When ordered CdS0.4Te0.6 (space group Imm2, no. 44) is calculated with PET-MAD-S 1.6 (machine-learned potential), the shear modulus (Hill average) is 14.38 GPa, the Young's modulus (Hill average) is 38.92 GPa, the Poisson's ratio (Hill average) is 0.353, the longitudinal speed of sound in a polycrystal is 3.416 km/s, the transverse speed of sound in a polycrystal is 1.628 km/s and the elastic Debye temperature is 173.8 K. When P2SSe2 (space group R-3m) is calculated with rVV10, the bulk modulus is 44 GPa. We ran rSCAN on ordered Cs0.5Rb0.5InI2 (space group C2, no. 5) and found that its mean electron mass is 0.57 electron masses. We ran PET-OMat-S (machine-learned potential) on Gd2O7Si2 (space group C2/m, no. 12) and found that its lowest optical phonon at the zone centre (negative if imaginary) is 75.26 cm⁻¹. We ran HSE06 on hcp In and found that its density of states within about 0.4 eV of the Fermi level is 0.428 states/eV per atom and its highest zone-centre vibration of the computed cell is 110.0 cm⁻¹. We ran r2SCAN+SOC on OSr (space group P4_2/mnm, no. 136) and found that its volume is 22.6 Å³ per atom. In the lab, OSr (Fm-3m) shows a volume of 17.19 Å³/atom (298 K, diffraction). When MoNbS4 (space group Amm2, no. 38) is calculated with r2SCAN+D3(BJ), the lowest optical phonon at the zone centre (negative if imaginary) is 154.3 cm⁻¹. We ran PBEsol on CrMn2Ni (space group Fm-3m, no. 225) (+3.6% biaxial strain in the (001) plane) (remark: doubtful) and found that its net moment is 1.04 μB per atom.